First-principles data

| compound | space group | system | experiment | theory | remark | result |
|---|---|---|---|---|---|---|
| MnSnCl6 | R3 | +3% biaxial strain in the (0001) plane | - | LDA+U | - | net magnetic moment μ 0.6 μ_B/atom |
| BaMn2Sb2 | I4/mmm | - | a = 4.397, c = 14.33 Å (tetragonal ThCr2Si2-type, single crystal, 300 K, single-crystal XRD) | DFT-PBEsol | not the ground state | a-axis lattice constant 4.441 angstrom; unit cell dimension c 12.53 angstrom; mass per unit volume 6.595 g/cm³; mean NN distance 2.830 angstrom |